First-principles data

Calculations on the (101) surface of Nb5IrRh4 in P4/mmm (11.2 Å film) with HISS yield a calculated bandgap of 0.00 eV. Calculations on TaPtAl(110) surface in F-43m (thickness t = 19.1 Å) with HSE06 yield a calculated bandgap of 0.00 eV. Calculations on the (100) surface of LiInS2 in Pna21 (3.4 Å film) with HSE06 yield a calculated bandgap of 3.53 eV. As measured, bulk LiInS2 (Pna21) has a band gap of 3.56 eV (295 K, optical transmittance). Calculations on Sr2VN3 in C2/c with PBEsol+DMFT yield a calculated bandgap of 2.06 eV. Calculations on Sn3Se4(110) surface in C2/m (thickness t = 3.8 Å) with r²SCAN+D3(BJ)-ATM yield a calculated bandgap of 0.68 eV. Calculations on NbVO5 in P4/nmm with r2SCAN yield a calculated bandgap of 2.07 eV. With HSE06, we obtain for the (100) surface of BaSr2RhO5 in Immm (3.8 Å film) a calculated bandgap of 1.56 eV. With HISS, we obtain for CdHg2Se2Te(100) surface in Cmc2_1 (thickness t = 6.6 Å) a calculated bandgap of 2.49 eV. Calculations on PrPdGa in Pnma with PBEsol yield a calculated bandgap of 0.00 eV. Calculations on CrAlF6(11-20) surface in R-3 (thickness t = 12.4 Å) with HSE06 yield a calculated bandgap of 4.45 eV. With PBEsol, we obtain for the (100) surface of TiRh2 in Cmmm (7.6 Å film) a calculated bandgap of 0.00 eV. Calculations on TaPt8(110) surface in I4/mmm (thickness t = 11.8 Å) with r2SCAN yield a calculated bandgap of 0.00 eV.